Calculations on Ti2Sn (P63/mmc) with DFT (PBEsol) yield a volume of 18 Å³ per atom. Measurements on it find a volume of 17.81 Å³/atom (diffraction).
Calculations on trigonal Ca3Be2Cu2As4 (No. 164) with HLE17 yield a calculated electronic band gap of 0.4 eV.
Calculations on trigonal SrMg2AsP (No. 156) (1 + 1 superlattice) with DFT (r2SCAN) yield an average electron effective mass of 0.39 m0.
Calculations on tetragonal Sr2CaAl (No. 99) with HISS (remark: doubtful) yield an average Fermi velocity of 3.873 10⁵ m/s.
With rVV10, we obtain for trigonal Zn2OCl2 (No. 164) (remark: without LO-TO splitting) an ω_max(Γ) of 376 cm⁻¹.
Calculations on GaB5P6 (P31m) with DFT (PBEsol) yield a direction-averaged optical dielectric constant of 10.03.
With PBEsol+DMFT, we obtain for MnTe5 (P2/m) a largest paramagnetic-state d-shell local moment at long times of 3.812 μB and a largest equal-time local magnetic moment of any d shell of 3.910 μB.
With r2SCAN+D3(BJ), we obtain for Rh2PdSn (I4/mmm) a DOS within ~0.2 eV of EF of 1.228 states/eV per atom, an average Fermi velocity of 2.770 10⁵ m/s, an unscreened plasma energy averaged over polarisation directions of 4.932 eV, a basal-plane Drude plasma energy ħω_p of 4.540 eV, a Drude plasma energy ħω_p along the c axis of 5.635 eV and a ρ × λ (directional average) of 8.102 10⁻¹⁶ Ω m².
Calculations on rhombohedral NaLi2BiI6 (No. 146) (+1.5% biaxial strain in the (0001) plane) with DD-RSH-CAM+SOC yield a calculated electronic band gap of 2.9 eV.
With hybrid DFT (HSE06), we obtain for ZrSc3In2Al2 (I4mm) a formation enthalpy of -0.5 eV atom⁻¹.
Calculations on monoclinic Ga3Al2N4P (No. 8) with hybrid DFT (HSE06) yield a calculated direct gap Eg,dir of 1.469 eV.
With DFT (r2SCAN), we obtain for orthorhombic CuScO2 (copper scandium oxide) (No. 33) (on the lattice of CuGaO2) a lowest ω_opt(Γ) (< 0 if imaginary) of 46.36 cm⁻¹.
With DFT (PBEsol), we obtain for monoclinic BaSrMgB2S6 (No. 8) (+2% biaxial strain in the (100) plane, other dimensions held) a strain-induced change in total energy of 6.380 meV atom⁻¹ and an average in-plane stress (σxx + σyy)/2 (tensile > 0) of 2.287 GPa.
With hybrid DFT (HSE06), we obtain for antifluorite dimagnesium silicide (+1% biaxial strain in the (111) plane) a calculated direct gap Eg,dir of 2.434 eV. Experiment gives unstrained Mg2Si (Fm-3m) a smallest direct gap of 2.17 eV (roughly, at 77 K, by reflectivity).
Calculations on tetragonal Zr2TiCu (No. 123) with DFT (PBEsol) yield a volume of 18 Å³ per atom.
Calculations on monoclinic Cs3In2I5 (No. 12) with HSEsol yield a calculated direct gap Eg,dir of 3.301 eV.
With rVV10, we obtain for tetragonal Ba2Li2CoO2Se2 (No. 139) (remark: doubtful: it includes the strain energy of another functional's geometry) a formation enthalpy of -1.7 eV atom⁻¹.
With hybrid DFT (HSE06), we obtain for beta1-Cu3Al (remark: without LO-TO splitting) an ω_max(Γ) of 281 cm⁻¹.
Calculations on rhombohedral Na2LiRhCl6 (No. 146) (+0.8% uniaxial strain along [0001]) with DFT (r2SCAN) yield a low-frequency dielectric constant of 6.
Calculations on cubic Y2Sc6C (No. 225) with DFT (PBEsol) yield a lowest ω_opt(Γ) (< 0 if imaginary) of 67.58 cm⁻¹, an electron-phonon coupling parameter of 0.593 and a conduction-electron mean free path at 300 K of 1.695 nm.
With PET-OMAD-S (machine-learned potential), we obtain for tetragonal Sc2ZrIn (No. 123) (+2% biaxial strain in the (001) plane) (remark: doubtful: it relaxed to a cell whose proportions differ from the given one's by over 8%) a strain-induced change in total energy of 2.632 meV atom⁻¹ and an average in-plane stress (σxx + σyy)/2 (tensile > 0) of 0.906 GPa.
Calculations on cubic ZrPtCuAl (No. 216) with hybrid DFT (HSE06) yield a DOS within ~0.2 eV of EF of 0.199 states/eV per atom, an average Fermi velocity of 4.120 10⁵ m/s, a G_VRH of 36.45 GPa, a Young's modulus (Voigt–Reuss–Hill average) of 101.8 GPa, an elastic modulus C11 of 196.6 GPa and an elastic modulus C12 of 148.3 GPa.
Calculations on rhombohedral Ti2GaC (No. 160) with DFT (r2SCAN) yield a density ρ of 5.402 g/cm^3, an avg. NN distance rNN of 2.284 Å, a length of lattice vector a of 3.059 Å, a cell length c of 20.20 Å and a mean C-site bond distance (CN = 6) of 2.105 Å.
With DFT (PBEsol), we obtain for tetragonal Hf2GaBi3 (No. 115) (-4.5% biaxial strain in the (001) plane) a volume of 22 Å³ per atom.